DFT results

Compound, Symmetry, Case, measured, Method, Remark, Result
B-Ta2O5, -, -, "a = 12.785, b = 4.854, c = 5.528 Å (X-ray powder diffraction, on the paper's own axes); Ta2O5 (phase not stated): density = 8.02 g/cm³", hybrid DFT (HSE06), -, cell length a 12.82 angstrom; lattice constant b 4.874 angstrom; c-axis length 5.539 angstrom; density 8.721 g/cm^3; average nearest-neighbour interatomic distance 1.890 angstrom; lattice parameter β (conventional cell) 103.5 degrees
cubic CdS, "F-43m, No. 216", "point defect Te_S, site fraction 1/16", -, DFT (r2SCAN), -, cell length a 5.918 angstrom; avg. dopant–NN distance (4 neighbors) 2.781 angstrom; atomic volume change ΔΩ/Ω0 2.078 %
Mo2Ir3Co3 intermetallic, "P-6m2, No. 187", "point defect Cu_Co, site fraction 1/9", -, DFT (r2SCAN), -, cell length a 5.380 angstrom; c-axis length 4.252 angstrom; avg. dopant–NN distance (12 neighbors) 2.674 angstrom; atomic volume change ΔΩ/Ω0 0.483 %
potassium thallium gold telluride KTlAu2Te2, "P-3m1, No. 164", -, -, DFT (r2SCAN), -, cell length a 4.704 angstrom; c-axis length 9.659 angstrom; density 8.007 g/cm^3; average nearest-neighbour interatomic distance 3.013 angstrom; shortest nearest-neighbor distance 2.717 angstrom
Pb2SeTe, "Pm, No. 6", -, -, DFT (r2SCAN), "doubtful: the k-mesh, or the interpolation on it, may be too coarse", cell length a 6.499 angstrom; lattice constant b 6.366 angstrom
NpCu2Ge2, I4/mmm, "Ni substituting for Cu, 1 in 10", -, DFT-PBEsol, -, cell length a 3.997 angstrom; c-axis length 10.16 angstrom; avg. dopant–NN distance (4 neighbors) 2.348 angstrom; atomic volume change ΔΩ/Ω0 -0.516 %
tetragonal PdS, -, "point defect O_S, site fraction 1/16", -, DFT (r2SCAN), -, cell length a 6.424 angstrom; c-axis length 6.585 angstrom; avg. dopant–NN distance (4 neighbors) 2.190 angstrom; atomic volume change ΔΩ/Ω0 -2.305 %
stannite Cu2CdGeSe4, I-42m, "Re substituting for Cu, 1 in 8", -, DFT (r2SCAN), -, cell length a 5.791 angstrom; c-axis length 11.28 angstrom; avg. dopant–NN distance (4 neighbors) 2.376 angstrom; atomic volume change ΔΩ/Ω0 2.395 %
orthorhombic SrCuO2, -, -, "a = 3.57, b = 16.32, c = 3.91 Å (300 K, on the paper's own axes), density = 5.32 g/cm³ (single crystal, X-ray density)", DFT (r2SCAN), -, cell length a 3.597 angstrom; lattice constant b 16.12 angstrom; c-axis length 3.931 angstrom; density 5.336 g/cm^3; average nearest-neighbour interatomic distance 2.035 angstrom; shortest nearest-neighbor distance 1.884 angstrom
MoRu4Ni3 intermetallic, "Pmm2, No. 25", "point defect Co_Ru (next to 4 Mo, 4 Ni and 4 Ru), site fraction 1/16", -, DFT-PBEsol, -, cell length a 2.667 angstrom; lattice constant b 8.326 angstrom; c-axis length 4.484 angstrom; avg. dopant–NN distance (12 neighbors) 2.584 angstrom; atomic volume change ΔΩ/Ω0 -0.902 %
V2P, Pnma, "Nb substituting for V (13-fold site), 6.25% Nb", -, DFT (r2SCAN), -, cell length a 6.174 angstrom; lattice constant b 3.281 angstrom; c-axis length 7.542 angstrom; avg. dopant–NN distance (13 neighbors) 2.788 angstrom; atomic volume change ΔΩ/Ω0 1.513 %
manganese iron boride MnFe3B4, "Pmm2, No. 25", "point defect Zn_Fe (site 3 of 3), site fraction 1/12", -, DFT-PBEsol, -, cell length a 2.885 angstrom; lattice constant b 2.945 angstrom; c-axis length 7.423 angstrom; avg. dopant–NN distance (7 neighbors) 2.231 angstrom; atomic volume change ΔΩ/Ω0 0.852 %